First-principles data

Crystal, Symmetry, Case, Functional, Remark, Result, measured
ordered LiCl0.75Br0.25, #65, uniaxial strain ε = -2% along [100], revPBE, -, volume 18.9 Å3/atom, -
TaMoS4, P-6m2, +1% biaxial strain in the (0001) plane, revPBE+SOC, -, DOS within ~0.2 eV of E_F 0.377 states/eV per atom, -
ordered Ga1.5Al0.5O3, #146, uniaxial strain ε = +2.4% along [11-20], GGA-PBEsol, doubtful, direction-averaged hole mass m_h (harmonic mean) 1.440 m_e, -
LaYScAlO6, R3, +1.6% biaxial strain in the (10-10) plane, r²SCAN, -, length of lattice vector c 13.55 angstrom; mass density 5.462 g/cm^3; average nearest-neighbor distance 2.018 angstrom; shortest O–neighbor distance in the first coordination shell 1.904 angstrom; longest O bond length in the first coordination shell 2.299 angstrom; lattice strain perpendicular to the (10-10) planes -1.027 %, -
RuCo2Al, #225, -, r²SCAN, -, net spin moment 1.19 Bohr magnetons per atom, -
PbHgSSe, #123, -, r²SCAN, -, mass density 8.554 g/cm^3; average nearest-neighbor distance 2.904 angstrom; a-axis lattice constant 4.106 angstrom; length of lattice vector c 5.973 angstrom; average distance from the Hg site to its 6 nearest neighbors 2.931 angstrom, -
Sn3Si2C3, #38, at 6 GPa, GGA-PBE, -, DOS within ~0.2 eV of E_F 0.386 states/eV per atom, -
Mn3GaN, Pm-3m, no spin, GGA-PBE, -, volume 10.6 Å3/atom, Mn3GaN (Pm-3m): volume 11.85 Å³/atom (diffraction)